Calculated properties

With PBE, we obtain for BiVTe4 (bismuth vanadium telluride) (#10) (ε_biax = -3.6% in the (001) plane, all other strains zero) a density of states within about 0.2 eV of the Fermi level of 0.513 states/eV per atom, a spin polarisation near the Fermi level of 36.36 % and a largest spin moment on one atom of 1.055 μB.
Calculations on MnNiAl2 (P4/mmm) with PBE yield an energy of formation of -0.48 eV per atom.
Calculations on Fe3CoNi8 intermetallic (#47) with MACE-MPA-0 (machine-learned potential) yield a bulk modulus of 207 GPa.
Calculations on a sheet of SnGeSe2 with PBE (remark: without LO-TO splitting) yield a top optical phonon of 215 cm⁻¹.
Calculations on an isolated sheet of KI (potassium iodide) (lattice fixed to that of TlI) with LDA yield a theoretical smallest direct gap of 4.012 eV.
Calculations on SnSiO3 (R32) with LDA (remark: doubtful: it includes the strain energy of another functional's geometry) yield an energy of formation of -2.03 eV per atom.
Calculations on wurtzite AlN (P63mc) with PBEsol+D3(BJ) yield a lowest optical phonon at the zone centre (negative if imaginary) of 234.3 cm⁻¹.
Calculations on BiTaTe4 (Pmn21) (-1.6% biaxial strain in the (001) plane) with PBE+D3(BJ) yield a volume of 29.9 Å³ per atom.
Calculations on Mo3AlC2 MAX phase with PET-OMat-S (machine-learned potential) yield a bulk modulus of 210 GPa.
Calculations on Pt2GeSi (Pmc21) with LDA yield a density of states within about 0.2 eV of the Fermi level of 0.234 states/eV per atom.
Calculations on AgCu2Sn (F-43m) with PET-OMAD-S (machine-learned potential) yield an energy of formation of 0.11 eV per atom.
With SevenNet-l3i5 (machine-learned potential), we obtain for t-Te (-0.8% uniaxial strain parallel to [1-100]) (remark: without LO-TO splitting) a top optical phonon of 102 cm⁻¹. Measurements on unstrained Te (P3221) find a highest zone-centre phonon of 141 cm⁻¹ (Raman at room temperature).